When ScGeBi3Te7 (P3m1) is calculated with rev-vdW-DF2 (remark: doubtful), the average electron effective mass is 0.24 m₀.
We ran revPBE on SrFI (P6₃/mmc) and found that its θD^el is 216.2 K.
We ran DFT (PBE) on TaNbP2 (Pmc21) and found that its calculated energy gap is 0.00 eV.
When AlCu₂Ag (R3̄m) (at 8 GPa) is calculated with DFT (PBE), the (V − V0)/V0 is -5.522 %.
When In₂B₂P₃Sb (Cmm2) is calculated with PET-OMAD-S (machine-learned potential), the heat of formation is 0.14 eV atom⁻¹.
We ran DFT-LDA on IrPd₃ (C2/c) (on the lattice of Pd3Ni) and found that its calculated energy gap is 0.00 eV.
Experimentally, CuS (P63/mmc) at ambient pressure has a volume of 16.96 Å³/atom (295 K, diffraction). We ran PET-MAD-S 1.6 (machine-learned potential) on CuS (P4₂/mmc) (at 20 GPa) and found that its volume per atom is 14.7 Å3/atom.
We ran DFT (PBEsol) on Al₂GaInN₄ (Cm) (+2.4% uniaxial strain along [010], other dimensions held) and found that its static dielectric constant is 10.5.
We ran DFT (PBE) on LiAgH2 (Pmn21) (remark: without LO-TO splitting) and found that its maximum zone-center phonon frequency (no LO-TO splitting) is 1228 cm-1.
We ran RPBE on ZrTi3N4 (Pm-3m) (+1% uniaxial strain along [001]) and found that its DOS within ~0.2 eV of EF is 0.452 states/eV per atom, its E_strain is 1.227 meV/atom and its uniaxial normal stress (compression negative) is 3.880 GPa.
We ran r2SCAN meta-GGA on Ag₃Ni₂Sr (P6/mmm) and found that its calculated energy gap is 0.00 eV.
We ran PW91 on ThCr2Si2-type Rh₂BaAs₂ (+2% uniaxial strain along [100]) and found that its DOS within ~0.2 eV of EF is 0.811 states/eV per atom, its E_strain is 2.824 meV/atom and its uniaxial normal stress (compression negative) is 1.837 GPa.
In experiments on BN (F-43m), the density is 3.45 g/cm³ (zincblende, experimental, not X-ray) and a = 3.615 Å (zinc blende, high-pressure form). When c-BN is calculated with DFT-LDA, the ρ is 3.579 g/cc, the average nearest-neighbor distance is 1.552 Å, the lattice parameter a is 3.585 Å and the mean distance between the nitrogen site and the 4 closest atoms is 1.552 Å.
As measured, AlP (zincblende, F-43m) has a band gap of 2.45 eV (298 K, indirect). We ran HSE06 hybrid DFT on wurtzite AlP (P63mc) and found that its calculated energy gap is 2.68 eV.
When AlNi₂Ti₂P (R3m) is calculated with DFT-LDA, the calculated energy gap is 0.35 eV.
We ran DFT (PBE) on ordered RuGe₀.₅Si₀.₅ (P2₁) (-2.25% uniaxial strain along [010]) and found that its volume per atom is 13.9 Å3/atom.
We ran PET-OMAD-S (machine-learned potential) on NiCoGeSi (Pmc2₁) (+3.6% shear strain between [001] and [100]) and found that its E_strain is 6.670 meV/atom and its stress in shear is 4.824 GPa.
When Sr2TiSnO6 (I4/m) (+1.6% uniaxial strain along [100]) is calculated with rigid-ion Morse (force field) (remark: doubtful: this method may have relaxed the cell to another structure than the given one), the lowest optical phonon frequency at Γ (imaginary shown as negative) is 18.02 cm-1.
We ran DFT (PBEsol) on L11 NiCu (R-3m) (at 1.5 GPa) and found that its (V − V0)/V0 is -0.726 %.
When BiSbS₃ (C2) (+1.2% biaxial strain in the (100) plane) is calculated with CHGNet 0.3.0 (machine-learned potential) (remark: doubtful: it relaxed to a cell whose proportions differ from the given one's by over 8%), the volume per atom is 26.4 Å3/atom.
We ran PBE+SOC on CsCl-type RuSi (Pm3̄m) (remark: doubtful: the k-mesh, or the interpolation on it, may be too coarse) and found that its DOS within ~0.2 eV of EF is 0.137 states/eV per atom.
When a sheet of InTe (on the lattice of InSe) is calculated with HSEsol, the calculated min. direct gap is 2.538 eV.
We ran DFT (PBEsol) on Al₂CuAgS₄ (I4̄) and found that its average electron effective mass is 0.20 m₀.
Experiment gives unstrained Ba3ZrRu2O9 (P63/mmc) a volume of 13.76 Å³/atom (diffraction). We ran DFT (PBEsol) on Ba3ZrRu2O9 (P63/mmc) (-2.4% biaxial strain in the (0001) plane) and found that its volume per atom is 13.2 Å3/atom.